First-principles data

AlIn2N3 (P3m1) was studied in HSE06@PBE, where its theoretical energy gap equals 1.2 eV. WSiC2 (P63mc) was studied in AM05+SOC, where its theoretical energy gap equals 0.0 eV. In4AsP3 (Cc) was studied in PBE0, where its theoretical energy gap equals 1.7 eV. Within PBE0, Th2N2BrCl (P21/m) (+3% (001) biaxial strain) is found to have a theoretical energy gap of 4.6 eV. PbScPBr2 (P-6m2) (under 4.5 GPa) was studied in TASK, where its theoretical energy gap equals 1.2 eV. Within r2SCAN, m-zirconium dioxide is found to have a theoretical energy gap of 4.1 eV. Experimentally, it has a band gap of 5.5 eV. Within HSE06@PBE, NbRb3Te4 (I-42m) is found to have a theoretical energy gap of 2.4 eV. VTa2Sc (Pmm2) was studied in r2SCAN, where its theoretical energy gap equals 0.0 eV. TiHfCs4Cl12 (R-3m) was studied in rSCAN, where its theoretical energy gap equals 2.7 eV. MoWHf2N4 (C2/m) (under 1.5 GPa) was studied in PBE, where its theoretical energy gap equals 0.0 eV. Within r2SCAN, A15 AuZr3 (Pm-3n) (+1% (110) biaxial strain) is found to have a theoretical energy gap of 0.0 eV. In experiments on unstrained AuZr3 (Pm-3n), the band gap is 0 eV (a metal, no gap). 24R-silicon carbide was studied in PBE+rVV10L, where its theoretical energy gap equals 1.7 eV. As measured, SiC (R3m) has a band gap of 2.73 eV (24R). Within HSE06, titanium dioxide (TiO2) (Fd-3m) is found to have a theoretical energy gap of 4.9 eV. As measured, TiO2 (TiO2(B)) has a band gap of 3.0 eV (n-type). TiZr2HfO8 (P-4m2) was studied in GW (G0W0@PBEsol), where its theoretical energy gap equals 3.9 eV. Within HSE06@PBE, SnSi5C6 (P3m1) is found to have a theoretical energy gap of 1.6 eV. ZrTi3O8 (C222) (+1.5% uniaxial strain along [010], other dimensions held) was studied in r2SCANh, where its theoretical energy gap equals 3.5 eV.